Simulation summary

Formula, Method, Remark, Longitudinal wave velocity of the polycrystalline aggregate [km s⁻¹], Transverse wave speed c_T in a polycrystalline solid [km s⁻¹], Debye characteristic temperature from elastic data [K], experiment
copper, BLYP, doubtful, 4.468, 2.122, 305.4, "longitudinal speed of sound 5 km/s (298 K), transverse speed of sound 2.325 km/s (polycrystal, 295 K), Debye temperature 343 K (fcc)"